When C₄MgSr [No. 65] is calculated with PET-MAD-S 1.6 (machine-learned potential) (remark: without LO-TO splitting), the highest zone-center phonon frequency is 1962 cm⁻¹.
We ran DFT-PBEsol on Al₃CoCuNi [No. 156] (ε_biax = -0.8% in the (11-20) plane) and found that its volume is 11.8 Å³ per atom.
When Ge3P4 [P-43m] is calculated with DFT (r2SCAN), the volume is 20.3 Å³ per atom.
We ran RPA@r2SCAN on CaFH₂Rb [No. 123] and found that its formation energy is -1.55 eV per atom.
When YAg2Al [P63/mmc] is calculated with vdW-DF, the density of states within about 0.2 eV of the Fermi level is 0.595 states/eV per atom.
When As₄CdGa₂Pb [No. 121] is calculated with DFT (r2SCAN) (remark: without LO-TO splitting), the highest zone-center phonon frequency is 236 cm⁻¹.
We ran MS2 on KSnAs [R3m] and found that its volume is 31.5 Å³ per atom. Measurements on KSnAs (P63mc) find a volume of 31.13 Å³/atom (diffraction).
When tau-AlMn (+1% axial strain along [100] at fixed cross-section) is calculated with DFT-PBEsol (remark: without LO-TO splitting), the highest zone-center phonon frequency is 338 cm⁻¹.